With HSE06@PBE, we obtain for CuPt-ordered GaP0.5As0.5(11-20) surface [R3m] (4.0 Å film) a computed band gap of 2.44 eV. As measured, bulk GaP0.5As0.5 (alloy, F-43m) has a band gap of 2.0 eV (300 K). With DFT-PBE, we obtain for Ni3Sn4 [C2/m] a shortest distance between two atoms of 2.551 Å. With PET-OMat-S (machine-learned potential), we obtain for the (001) surface of TlI [Fm-3m] (14.2 Å film) a surface energy of 0.05 J/m2. Calculations on Cu3Sn(0001) surface [P6_3/mmc] (8.6 Å film) with DFT-PBE yield a work function of 4.41 eV. Calculations on ordered Ge0.4Si0.6 [Cm] with AM05 yield a computed band gap of 0.46 eV. With DFT-PBEsol, we obtain for orthorhombic PdSn(100) surface (6.1 Å film) a surface energy of 1.27 J/m2. With DFT-PBE, we obtain for ordered Al0.5Ga0.5BP2 [P-42m] (remark: doubtful: the cell and its end members may not have kept one structure) an energy of mixing from AlGa3P4 and AlB3P4 in the P-43m structure of 76.88 meV/atom. Calculations on HfZrTiN3 [P3m1] with DFT-r2SCAN yield a lattice constant a of 3.159 Å and a lattice constant c of 7.686 Å.